compound; symmetry; functional; remark; result; observed
Li8 Rh1 S6; R-3, #148; r²SCAN; -; "largest local moment 0.35 μB; volume magnetization μ0M 0.05 T; absolute value of the spin polarization at EF 71 %; energy advantage of parallel spin alignment over the best alternative arrangement 24 meV per magnetic atom"; -
SrRu2O4; P4/mmm; r²SCAN; -; "largest local moment 1.01 μB; volume magnetization μ0M 0.00 T; absolute value of the spin polarization at EF 0.00 %; energy advantage of parallel spin alignment over the best alternative arrangement -53 meV per magnetic atom"; -
BaVC; Pmm2; r²SCAN; -; "largest local moment 0.27 μB; volume magnetization μ0M 0.01 T; absolute value of the spin polarization at EF 7 %; energy advantage of parallel spin alignment over the best alternative arrangement 836 meV per magnetic atom"; -
MnCoB2; Pmma; r²SCAN; -; "largest local moment 2.23 μB; volume magnetization μ0M 0.00 T; absolute value of the spin polarization at EF 0.00 %; energy advantage of parallel spin alignment over the best alternative arrangement -18 meV per magnetic atom"; Co0.5Mn0.5B (alloy, Pnma): saturation moment per atom 0.4245 μB (VSM)
Ge1 O6 Ru2; Pbcn, #60; r²SCAN; -; "largest local moment 1.01 μB; volume magnetization μ0M 0.00 T; energy advantage of parallel spin alignment over the best alternative arrangement -80 meV per magnetic atom"; -
Hg1 O3 Re1; P21/m, #11; r²SCAN+rVV10; the magnetic order is undecided; "largest local moment 0.15 μB; volume magnetization μ0M 0.06 T; absolute value of the spin polarization at EF 47 %"; -
Ba2 Nb2 O5; P4/mmm, #123; r²SCAN; -; "largest local moment 0.28 μB; volume magnetization μ0M 0.00 T; absolute value of the spin polarization at EF 0.00 %; energy advantage of parallel spin alignment over the best alternative arrangement -12 meV per magnetic atom"; -
BiRuO4; Pna21; r²SCAN; -; "largest local moment 1.35 μB; volume magnetization μ0M 0.00 T; energy advantage of parallel spin alignment over the best alternative arrangement -164 meV per magnetic atom"; -
Bi2CoSnO6; P-1; r²SCAN+U+rVV10; -; "largest local moment 2.52 μB; volume magnetization μ0M 0.00 T; energy advantage of parallel spin alignment over the best alternative arrangement -5.4 meV per magnetic atom"; -
AuIrO4; R-3m; r²SCAN; the magnetic order is undecided; "largest local moment 0.28 μB; volume magnetization μ0M 0.10 T; absolute value of the spin polarization at EF 11 %; energy advantage of parallel spin alignment over the best alternative arrangement 0.0 meV per magnetic atom"; -
Y3N; P63/mcm; r²SCAN; -; "largest local moment 0.14 μB; volume magnetization μ0M 0.20 T; absolute value of the spin polarization at EF 44 %"; -
IrV2O7; C2/c; HSE06+D3; -; "largest local moment 0.45 μB; volume magnetization μ0M 0.12 T"; -
O6 Ti1 V2; C2/m, #12; r²SCAN+U; the magnetic order is undecided; "largest local moment 0.78 μB; volume magnetization μ0M 0.22 T; energy advantage of parallel spin alignment over the best alternative arrangement 0.0 meV per magnetic atom"; -
Cr1 Ge3; Cmmm, #65; r²SCAN; -; "largest local moment 3.23 μB; volume magnetization μ0M 0.01 T; absolute value of the spin polarization at EF 27 %"; -
Te5 Ti4; I4/mmm, #139; r²SCAN+rVV10; the magnetic order is undecided; "largest local moment 0.07 μB; volume magnetization μ0M 0.00 T; absolute value of the spin polarization at EF 0.00 %; energy advantage of parallel spin alignment over the best alternative arrangement 0.0 meV per magnetic atom"; -
Fe2AlSb; P4/mmm; r²SCAN+rVV10; -; "largest local moment 1.88 μB; volume magnetization μ0M 0.00 T; absolute value of the spin polarization at EF 0.00 %; energy advantage of parallel spin alignment over the best alternative arrangement -48 meV per magnetic atom"; -